Simulation summary

compound  space group  system  functional  volume [Å³ per atom]  experimental value
tungsten diselenide (WSe$_{2}$)  R-3m  -  GFN1-xTB (tight binding)  18.0  WSe2 (P63/mmc): volume = 20.15 Å³/atom (diffraction)
alpha-carbon tetrafluoride  -  at 1 GPa  PET-OMAD-S+D3(BJ) (machine-learned potential)  12.2  CF4 (C2/c) at ambient pressure: volume = 13.28 Å³/atom (diffraction)